1. Sc$_{3}$Cu$_{2}$Zn$_{3}$ (#189): PBEsol N(E) within ~0.2 eV of E$_{F}$ 0.847 states/eV per atom
2. CdI2-type VTe$_{2}$, +6.75% shear deformation between [1$\bar{1}$00] and [11$\bar{2}$0]: HSE06+D3(BJ) N(E) within ~0.2 eV of E$_{F}$ 0.276 states/eV per atom, spin polarisation near the Fermi level 50.10 %, maximum site-projected spin moment 1.645 μ_B, strain energy -9.911 meV/atom, σ$_{shear}$ 0.012 GPa
3. ordered In$_{0.25}$Ga$_{0.5}$Al$_{0.25}$ (#47): TM N(E) within ~0.2 eV of E$_{F}$ 0.415 states/eV per atom, avg. Fermi velocity v$_{F}$ 10.23 10⁵ m/s
4. L12-ordered CoPt$_{3}$, biaxial ε$_{∥}$ = +1.5%, (001) plane: r2SCAN N(E) within ~0.2 eV of E$_{F}$ 0.802 states/eV per atom, avg. Fermi velocity v$_{F}$ 4.107 10⁵ m/s, spin polarisation near the Fermi level -11.91 %, maximum site-projected spin moment 2.296 μ_B, strain energy 6.006 meV/atom, mean in-plane stress σ$_{∥}$ (positive = tensile) 4.257 GPa; vs experimental value: unstrained CoPt3 (Pm-3m): ordered moment 1.64 μB (for Co, polarized neutron diffraction)
5. InGa$_{3}$P$_{2}$Sb$_{2}$ (#6), uniaxial [100] strain of -4.5%: r2SCAN N(E) within ~0.2 eV of E$_{F}$ 0.039 states/eV per atom, strain energy 21.39 meV/atom, tension-positive uniaxial stress -6.061 GPa
6. Hf$_{3}$SSe$_{2}$Te$_{3}$ (#156), biaxial ε$_{∥}$ = -1.5%, (0001) plane: MS-B86bl N(E) within ~0.2 eV of E$_{F}$ 0.226 states/eV per atom
7. Sc$_{3}$GaP$_{4}$ (#6): PBEsol N(E) within ~0.2 eV of E$_{F}$ 0.097 states/eV per atom
8. WAlO$_{4}$ (#65): HISS N(E) within ~0.2 eV of E$_{F}$ 0.049 states/eV per atom
9. MoVP (P-62m): r2SCAN N(E) within ~0.2 eV of E$_{F}$ 0.729 states/eV per atom
10. Gd$_{3}$ScO (#221): WC (remark: not the ground state) N(E) within ~0.2 eV of E$_{F}$ 1.021 states/eV per atom, spin polarisation near the Fermi level -29.61 %, maximum site-projected spin moment 6.987 μ_B
11. RhPt$_{2}$ (#164): r2SCAN-L N(E) within ~0.2 eV of E$_{F}$ 1.908 states/eV per atom, avg. Fermi velocity v$_{F}$ 3.390 10⁵ m/s
12. SrCd$_{3}$Ga (#107): PBEsol N(E) within ~0.2 eV of E$_{F}$ 0.448 states/eV per atom
13. Mg$_{4}$RhCu (#97): PBEsol N(E) within ~0.2 eV of E$_{F}$ 0.240 states/eV per atom, G$_{VRH}$ 35.55 GPa, Hill-averaged Young's modulus 90.59 GPa, elastic stiffness c11 98.48 GPa, elastic stiffness c12 61.86 GPa, elastic stiffness c13 39.21 GPa
14. Mg$_{3}$Pt$_{2}$Au (#123), biaxial ε$_{∥}$ = -1.5%, (110) plane: HSE06 N(E) within ~0.2 eV of E$_{F}$ 0.201 states/eV per atom, strain energy 4.592 meV/atom, mean in-plane stress σ$_{∥}$ (positive = tensile) -3.064 GPa
15. CaAg$_{2}$In (#225): PBEsol N(E) within ~0.2 eV of E$_{F}$ 0.433 states/eV per atom, avg. Fermi velocity v$_{F}$ 8.118 10⁵ m/s, G$_{VRH}$ 20.77 GPa, Hill-averaged Young's modulus 56.33 GPa, elastic stiffness c11 80.07 GPa, elastic stiffness c12 57.66 GPa
16. NiGaAs (#216): OFR2 N(E) within ~0.2 eV of E$_{F}$ 0.326 states/eV per atom, avg. Fermi velocity v$_{F}$ 6.765 10⁵ m/s
17. ordered Zn$_{0.5}$Cd$_{0.5}$O (#123), uniaxial [001] strain of +1.2%: LDA N(E) within ~0.2 eV of E$_{F}$ 0.112 states/eV per atom
18. Mg$_{2}$NiCu (#225): PBEsol N(E) within ~0.2 eV of E$_{F}$ 0.421 states/eV per atom, avg. Fermi velocity v$_{F}$ 7.851 10⁵ m/s, G$_{VRH}$ 37.93 GPa, Hill-averaged Young's modulus 99.33 GPa, elastic stiffness c11 105.5 GPa, elastic stiffness c12 77.57 GPa
19. Cu$_{5}$InGe (#123): PBEsol N(E) within ~0.2 eV of E$_{F}$ 0.333 states/eV per atom, G$_{VRH}$ 35.57 GPa, Hill-averaged Young's modulus 97.53 GPa, elastic stiffness c11 168.6 GPa, elastic stiffness c12 91.30 GPa, elastic stiffness c13 114.7 GPa
20. ordered Ga$_{0.6}$In$_{0.4}$Bi (#119), biaxial ε$_{∥}$ = +2.4%, (100) plane: r2SCAN+SOC N(E) within ~0.2 eV of E$_{F}$ 0.129 states/eV per atom
21. Sr$_{2}$ZnGa$_{3}$ (#25): mBEEF N(E) within ~0.2 eV of E$_{F}$ 0.574 states/eV per atom
22. CrNi$_{3}$S$_{4}$ (#215): r2SCAN+rVV10 N(E) within ~0.2 eV of E$_{F}$ 1.087 states/eV per atom
23. CaCdYZn (#99), lattice parameters set to CaMgYZn values: PBEsol N(E) within ~0.2 eV of E$_{F}$ 0.784 states/eV per atom, avg. Fermi velocity v$_{F}$ 3.528 10⁵ m/s, orientationally averaged unscreened plasma frequency 3.861 eV, Drude ħω_p (ab-plane component) 3.913 eV, c-axis Drude plasma frequency 3.756 eV, directionally averaged resistivity–mean free path product 16.23 10⁻¹⁶ Ω m²
24. SrZnGa$_{4}$ (#191): r2SCAN N(E) within ~0.2 eV of E$_{F}$ 0.401 states/eV per atom, orientationally averaged unscreened plasma frequency 6.768 eV, Drude ħω_p (ab-plane component) 7.717 eV, c-axis Drude plasma frequency 4.276 eV, directionally averaged resistivity–mean free path product 11.25 10⁻¹⁶ Ω m², basal-plane ρλ 9.152 10⁻¹⁶ Ω m²
25. Co2C (Pnnm), -0.75% biaxial strain in the (001) plane: WC N(E) within ~0.2 eV of E$_{F}$ 0.929 states/eV per atom
26. Y2Pt3Zn (R-3m): AM05 N(E) within ~0.2 eV of E$_{F}$ 0.473 states/eV per atom
27. HfTiAsP (#186): HSE06 N(E) within ~0.2 eV of E$_{F}$ 0.218 states/eV per atom
28. TaWV2C4 (P2/m): LDA N(E) within ~0.2 eV of E$_{F}$ 0.452 states/eV per atom
29. V3Mo2 (R-3m), -2.25% uniaxial strain along [0001], other dimensions held: TM N(E) within ~0.2 eV of E$_{F}$ 0.973 states/eV per atom, strain energy 6.946 meV/atom, tension-positive uniaxial stress -6.704 GPa
30. YRuPO (#129): rMS-RPBEl N(E) within ~0.2 eV of E$_{F}$ 0.304 states/eV per atom
31. BaSi$_{2}$ (#191): MS0 N(E) within ~0.2 eV of E$_{F}$ 0.507 states/eV per atom, avg. Fermi velocity v$_{F}$ 6.090 10⁵ m/s, E − E(P$\bar{3}$m1) 82.68 meV/atom
32. AgPtPd2 (P4/mmm): LDA (remark: doubtful) N(E) within ~0.2 eV of E$_{F}$ 1.019 states/eV per atom, avg. Fermi velocity v$_{F}$ 3.350 10⁵ m/s